r2SCAN run on NaLiZnSnSe4 in Pc, on the lattice of NaLiZnGeSe4 (remark: without LO-TO splitting) finished: top zone-centre optical mode = 365 cm^-1
MACE-MPA-0 (machine-learned potential) run on MgBeGe₂As₄ in I4̄, tetragonal (remark: without LO-TO splitting) finished: top zone-centre optical mode = 470 cm^-1
LDA run on C in R3̄m, rhombohedral, ε = +3.6% along [0001], all other strain components zero (remark: doubtful: the k-mesh, or the interpolation on it, may be too coarse; without LO-TO splitting) finished: top zone-centre optical mode = 1612 cm^-1 [expt.: unstrained C (diamond, Fd-3m): highest zone-centre phonon 1333 cm⁻¹ (single crystal, confocal micro-Raman)]
HSE03 run on Sc₂Se in P4/nmm, tetragonal, at the lattice parameters of Sc₂S (remark: without LO-TO splitting) finished: top zone-centre optical mode = 278 cm^-1
r2SCAN run on Y3Ga5O4 in C2 (remark: without LO-TO splitting) finished: top zone-centre optical mode = 640 cm^-1
r2SCAN run on ScAl₂N₃ in I4̄m2, tetragonal, at 10 GPa (remark: without LO-TO splitting) finished: top zone-centre optical mode = 805 cm^-1
PBEsol run on LiScSe₂ in P3̄m1, trigonal (remark: without LO-TO splitting) finished: top zone-centre optical mode = 373 cm^-1
PET-MAD-S 1.6 (machine-learned potential) run on InBiTe₂ in R3m, rhombohedral (remark: without LO-TO splitting) finished: top zone-centre optical mode = 118 cm^-1
PBEsol run on MgRhNiIn in F4̄3m, cubic (remark: without LO-TO splitting) finished: top zone-centre optical mode = 286 cm^-1
r2SCAN run on AgCu₅ in P4/mmm, tetragonal, at 20 GPa (remark: without LO-TO splitting) finished: top zone-centre optical mode = 304 cm^-1
r2SCAN run on LaGeN₂F in Cmcm, orthorhombic, -2.4% [100] uniaxial strain (remark: without LO-TO splitting) finished: top zone-centre optical mode = 981 cm^-1
HSE06 run on HfNb2N in P4/nmm, +2% biaxial strain in the (001) plane (remark: without LO-TO splitting) finished: top zone-centre optical mode = 569 cm^-1
MACE-MPA-0 (machine-learned potential) run on NiCu₂Al₃ in Cmmm, orthorhombic (remark: without LO-TO splitting) finished: top zone-centre optical mode = 311 cm^-1
PBEsol run on CdCN₂ in R3̄m, rhombohedral, (0001) biaxial strain, ε = -0.5% (remark: without LO-TO splitting) finished: top zone-centre optical mode = 2022 cm^-1
PBEsol run on Cs2K2OBr2 in I4/mmm (remark: without LO-TO splitting) finished: top zone-centre optical mode = 249 cm^-1
PBEsol run on perovskite LaLuO₃, ε = +2% along [100], all other strain components zero (remark: without LO-TO splitting) finished: top zone-centre optical mode = 602 cm^-1
r2SCAN run on full-Heusler MnCo₂Al, (001) biaxial strain, ε = +1.6% (remark: without LO-TO splitting) finished: top zone-centre optical mode = 354 cm^-1
PBEsol+D3 run on LiKSO4 in I-4 (remark: without LO-TO splitting) finished: top zone-centre optical mode = 1088 cm^-1
MACE-MPA-0 (machine-learned potential) run on ZrHfAlC in P-3m1 (remark: without LO-TO splitting) finished: top zone-centre optical mode = 492 cm^-1
PBEsol run on Sr2ScRuO6 in Fm-3m, on the lattice of Ba2ScRuO6 (remark: without LO-TO splitting) finished: top zone-centre optical mode = 757 cm^-1
PBEsol run on AgAcPH in P4/nmm, tetragonal (remark: without LO-TO splitting) finished: top zone-centre optical mode = 912 cm^-1
HSE06 run on CsNa₂Bi in Pmmn, orthorhombic, -1.5% [010] uniaxial strain (remark: without LO-TO splitting) finished: top zone-centre optical mode = 182 cm^-1
HSE06 run on Ag₄HfTe₃S in Cm, monoclinic (remark: without LO-TO splitting) finished: top zone-centre optical mode = 352 cm^-1
PBEsol run on HfSiGe2O8 in Cmmm (remark: without LO-TO splitting) finished: top zone-centre optical mode = 849 cm^-1
PBEsol run on BaHgSbH in P4/nmm (remark: without LO-TO splitting) finished: top zone-centre optical mode = 688 cm^-1
PET-MAD-S 1.6 (machine-learned potential) run on ordered Cs₁.₅Rb₀.₅S in P4̄m2, tetragonal (remark: without LO-TO splitting) finished: top zone-centre optical mode = 180 cm^-1
r2SCAN run on tetragonal MoGe₂, shear strain of +1.5% between the [001] and [100] directions (remark: without LO-TO splitting) finished: top zone-centre optical mode = 265 cm^-1
HSE06 run on BaCu₂Te₂ in P3̄m1, trigonal (remark: without LO-TO splitting) finished: top zone-centre optical mode = 132 cm^-1
N12 run on MgHf₂Au₃ in P4/mmm, tetragonal, at 10 GPa (remark: without LO-TO splitting) finished: top zone-centre optical mode = 285 cm^-1
r2SCAN+D3(BJ) run on KMg4As3 in R-3m (remark: without LO-TO splitting) finished: top zone-centre optical mode = 360 cm^-1
PBEsol run on CaZn₃Al₄ in P4/mmm, tetragonal (remark: without LO-TO splitting) finished: top zone-centre optical mode = 299 cm^-1
r2SCAN run on PbSe₂ in I4/mcm, tetragonal, +0.75% [100] uniaxial strain (remark: doubtful: the cell may not be fully relaxed; without LO-TO splitting) finished: top zone-centre optical mode = 271 cm^-1